First-principles data

Q: What does LDA give for the (0001) surface of ilmenite-type LiNbO3 (R-3) (13.9 Å film)?
A: The computed minimum vertical band gap is 3.978 eV.
In experiments on bulk LiNbO3 (R3c), the smallest direct gap is 4.12 eV (optical absorption).